{"compound": "MgZn2P2", "space_group": "P-3m1", "method": "the RPA on the volume (on r2SCAN's orbitals)", "volume by the RPA [Å³ per atom]": 17.35}
{"compound": "MnCu5", "space_group": "C2/m", "method": "the RPA on the volume (on r2SCAN's orbitals)", "volume by the RPA [Å³ per atom]": 12.22}
{"compound": "YTh2Si2", "space_group": "P4/mbm", "method": "the RPA on the volume (on r2SCAN's orbitals)", "volume by the RPA [Å³ per atom]": 24.82}
{"compound": "Ni5B2", "space_group": "C2/c", "method": "the RPA on the volume (on r2SCAN's orbitals)", "volume by the RPA [Å³ per atom]": 9.34}
{"compound": "CaAlSiO4(OH)", "space_group": "P212121", "method": "the RPA on the volume (on r2SCAN's orbitals)", "volume by the RPA [Å³ per atom]": 9.52, "measured": "volume = 9.51 Å³/atom (diffraction)"}
{"compound": "Ag2CdSiTe4", "space_group": "I-42m", "method": "the RPA on the volume (on r2SCAN's orbitals)", "volume by the RPA [Å³ per atom]": 31.10}
{"compound": "NaYCl4", "space_group": "P-1", "method": "the RPA on the volume (on r2SCAN's orbitals)", "volume by the RPA [Å³ per atom]": 24.36}
{"compound": "NaPd3H2", "space_group": "P4/mmm", "method": "the RPA on the volume (on PBEsol's orbitals)", "volume by the RPA [Å³ per atom]": 11.22}
{"compound": "Fe5Ni7", "space_group": "P4/mmm", "method": "the RPA on the volume (on r2SCAN's orbitals)", "volume by the RPA [Å³ per atom]": 11.39}
{"compound": "sodium trititanate (Na2Ti3O7)", "space_group": "P2_1/m", "method": "the RPA on the volume (on PBEsol's orbitals)", "volume by the RPA [Å³ per atom]": 12.09, "measured": "volume = 12.16 Å³/atom (diffraction)"}
{"compound": "Ag3Cu3P2S8", "space_group": "P1", "method": "the RPA on the volume (on r2SCAN's orbitals)", "volume by the RPA [Å³ per atom]": 19.26}
{"compound": "Na6Be8O11", "space_group": "P-1", "method": "the RPA on the volume (on PBEsol's orbitals)", "volume by the RPA [Å³ per atom]": 10.40, "measured": "volume = 10.64 Å³/atom (diffraction)"}
{"compound": "magnesium metaborate (MgB2O4)", "space_group": "Pbcn", "method": "the RPA on the volume (on r2SCAN's orbitals)", "volume by the RPA [Å³ per atom]": 9.68}
{"compound": "thorium tetraboride (ThB4)", "space_group": "P4/mbm", "method": "the RPA on the volume (on r2SCAN's orbitals)", "volume by the RPA [Å³ per atom]": 10.77, "measured": "volume = 10.83 Å³/atom (diffraction)"}
{"compound": "rutile magnesium fluoride", "method": "the RPA on the volume (on r2SCAN's orbitals)", "volume by the RPA [Å³ per atom]": 10.84, "measured": "volume = 10.73 Å³/atom (diffraction)"}
{"compound": "RaMn2Sb2", "space_group": "P-3m1", "method": "the RPA on the volume (on r2SCAN's orbitals)", "volume by the RPA [Å³ per atom]": 31.39}
{"compound": "mullite-type Al5O6(BO3)", "method": "the RPA on the volume (on r2SCAN's orbitals)", "volume by the RPA [Å³ per atom]": 11.05, "measured": "volume = 10.91 Å³/atom (diffraction)"}
{"compound": "Na2HfSi2O7", "space_group": "P-1", "method": "the RPA on the volume (on PBEsol's orbitals)", "volume by the RPA [Å³ per atom]": 12.39, "measured": "volume = 12.39 Å³/atom (293 K, diffraction)"}
{"compound": "AlTiTaO6", "space_group": "P4_2nm", "method": "the RPA on the volume (on r2SCAN's orbitals)", "volume by the RPA [Å³ per atom]": 10.33}
{"compound": "AuGaSe2", "space_group": "I-42d", "method": "the RPA on the volume (on r2SCAN's orbitals)", "volume by the RPA [Å³ per atom]": 24.16}
{"compound": "Na4SnO4", "space_group": "P-1", "method": "the RPA on the volume (on PBEsol's orbitals)", "volume by the RPA [Å³ per atom]": 14.99, "measured": "volume = 15.05 Å³/atom (293 K, diffraction)"}
{"compound": "Ag2InGaTe4", "space_group": "I-4", "method": "the RPA on the volume (on r2SCAN's orbitals)", "volume by the RPA [Å³ per atom]": 31.73}
{"compound": "RbLiTe", "space_group": "P4/nmm", "method": "the RPA on the volume (on r2SCAN's orbitals)", "volume by the RPA [Å³ per atom]": 31.46}
{"compound": "calcite-type FeBO3", "space_group": "R-3c", "method": "the RPA on the volume (on r2SCAN's orbitals)", "volume by the RPA [Å³ per atom]": 9.03, "measured": "volume = 8.95 Å³/atom (diffraction)"}